Computed values

| compound | symmetry | case | method | remark | result | expt. |
|---|---|---|---|---|---|---|
| Cu2InO4Sc | C2/m | - | GGA-PBEsol | doubtful | ε_s 11.3 | - |
| MnP-type PdGe | Pnma | (001) surface, 9.5 Å film | DFT-LDA | - | electronic DOS in a window of about ±0.2 eV centered on the Fermi energy 0.518 states/eV per atom | - |
| In2S3 | R-3c | (0001) surface, 6.0 Å film | PET-OMAD-S (machine-learned potential) | - | specific surface energy 0.33 J/m² | - |
| AsIn | - | - | PW91 | - | atomic volume 29.3 Å³/atom | volume = 27.79 Å³/atom (diffraction) |
| PbSiGe2 | R3m | (11-20) surface, 12.7 Å film | GGA-PBE | - | mean nearest-neighbour distance 2.515 angstrom; geometric slab thickness excluding atomic radii 12.03 angstrom; shortest interatomic distance 2.423 angstrom | - |
| Ag3Zn | Pm-3m | - | revPBE | - | calculated band-gap energy 0.00 eV | - |
| C2HfNb | R-3m | (11-20) slab, 9.7 Å film | GGA-PBEsol | - | E_vac − E_F 3.73 eV | - |
| BN | F-43m | (110) surface, 3.8 Å film | PW91 | doubtful: it includes the strain energy of another functional's geometry | specific surface energy 3.05 J/m² | - |
| 3R-MoS2 | R3m | - | PBE+D3(BJ) | - | ΔE_f -1.02 eV per atom | MoS2 (P63/mmc): formation enthalpy = -0.952 eV per atom |
| HfZrTi2Si8 | Cm | - | rev-vdW-DF2 | - | electronic DOS in a window of about ±0.4 eV centered on the Fermi energy 0.289 states/eV per atom | - |
| Ta2Nb4N3 | C2/m | - | PET-MAD-S 1.6 (machine-learned potential) | - | atomic volume 13.4 Å³/atom | - |
| Cd2STe | P3m1 | (11-20) slab, 4.3 Å film | DFT-LDA | - | specific surface energy 0.30 J/m² | - |
| Al2GaN4Sc | P3m1 | neutral N vacancy (next to 3 Ga and 1 Sc), 32-atom cell, from the pure elements | GGA-PBEsol | - | E_form 3.04 eV | - |
| As2HfNi4 | P42/mnm | (001) slab, 5.6 Å film | r2SCAN+rVV10 | - | E_vac − E_F 4.63 eV | - |
| Ti2NbCN2 | P3m1 | Se substituting for C, 1 in 4 | GGA-PBEsol | - | electronic DOS in a window of about ±0.4 eV centered on the Fermi energy 0.434 states/eV per atom | - |
| Ta2W | Fmmm | (100) slab, 6.4 Å film | GGA-PBEsol | - | mean nearest-neighbour distance 2.626 angstrom; geometric slab thickness excluding atomic radii 4.688 angstrom; shortest interatomic distance 2.606 angstrom | - |
| In5P2As3 | R3m | (11-20) surface, 8.5 Å film | GGA-PBEsol | - | mean nearest-neighbour distance 2.563 angstrom; geometric slab thickness excluding atomic radii 7.077 angstrom; shortest interatomic distance 2.519 angstrom | - |
| SnSSe | P3m1 | sheet, 5 layers | r2SCAN+D3(BJ) | doubtful | ionization potential (IP) 6.65 eV | - |
| C4Ta2TiV | C2/m | - | GGA-PBEsol | - | atomic volume 10.2 Å³/atom | - |
| C2GeSi2Sn | I-4m2 | - | PET-MAD-S 1.6 (machine-learned potential) | - | B_0 130 GPa | - |
| willemite-II N4Si3 | I-43d | neutral N vacancy, 28-atom cell, Si-rich | PBEsol+D3(BJ) | doubtful: it includes the strain energy of another functional's geometry | E_form 3.47 eV | - |
| HfNb2O8Zr | Pm | - | r²SCAN | doubtful | electronic DOS in a window of about ±0.4 eV centered on the Fermi energy 0.413 states/eV per atom | - |
| C4Hf3Ti | Cmmm | Nb atom occupying a Hf lattice site (site 2 of 2), 8.33% Nb | GGA-PBE | - | unit-cell parameter a 6.472 angstrom; b-axis lattice constant 9.142 angstrom; cell length c 3.240 angstrom; mean dopant-site bond length (CN = 6) 2.282 angstrom; relative change in volume per atom -0.782 % | - |
| Ti2Cl3Br3 | R3 | sheet, 2 layers | r2SCAN+rVV10 | doubtful: the run may have ended in a false, metastable or unconverged electronic or spin state | electronic DOS in a window of about ±0.2 eV centered on the Fermi energy 0.752 states/eV per atom; spin polarization near the Fermi level 100 % | - |
| MgZnCd2O4 | Pm | - | r²SCAN | - | hole conductivity effective mass (directional harmonic mean) 0.594 m_0; E_mix (ref. MgZn3O4 and MgCd3O4, both Pm) -2.174 meV atom⁻¹ | - |
| Ge5Si4Sn | Cm | neutral Ge vacancy (next to 4 Si), 30-atom cell | GFN1-xTB (tight binding) | - | calculated energy of the lowest unoccupied state relative to the highest occupied state 0.000 eV | - |
| CuGePdSi3 | R3m | - | PET-OMat-S (machine-learned potential) | - | atomic volume 16.2 Å³/atom | - |
| AsLi2PZn2 | P-4m2 | - | GGA-PBE | - | θ_D from the mean sound velocity 424.8 K | - |
| AsK4PZn | R3m | - | PET-OMat-S (machine-learned potential) | - | B_0 16 GPa | - |
| MgZnO2 | I41/amd | neutral Mg vacancy, 32-atom cell, from the pure elements | r²SCAN | - | E_form 7.79 eV | - |
| AgCuO | Cmme | - | PBE0 | - | calculated max. energy gap near E_F 2.252 eV; calculated energy of the lowest unoccupied state relative to the highest occupied state 2.252 eV | - |
| Al6As8GaIn | Imm2 | - | GGA-PBEsol | - | ρ_calc 4.177 g/cm³; mean nearest-neighbour distance 2.467 angstrom; unit-cell parameter a 8.102 angstrom; b-axis lattice constant 8.108 angstrom; cell length c 11.45 angstrom; mean interatomic distance between gallium and its 4 nearest neighbouring atoms 2.466 angstrom | - |